1. monoclinic NiCo7Ti4 [P2/m, monoclinic], at 5 GPa: DFT-r2SCAN cell volume per atom 11.7 Å³ per atom
2. orthorhombic SnPdPtMg [Pmmm, orthorhombic]: DFT (LDA) cell volume per atom 16.2 Å³ per atom
3. monoclinic Ga2InSbAs2 [Cm, monoclinic]: PET-OMAD-S (machine-learned potential) cell volume per atom 26.3 Å³ per atom
4. monoclinic CoC2N2S2 [C2/m, monoclinic], at 2 GPa: SCAN+rVV10 cell volume per atom 15.0 Å³ per atom; vs lab value: CoC2N2S2 (C2/m) at ambient pressure: volume 16.55 Å³/atom (2 K, diffraction)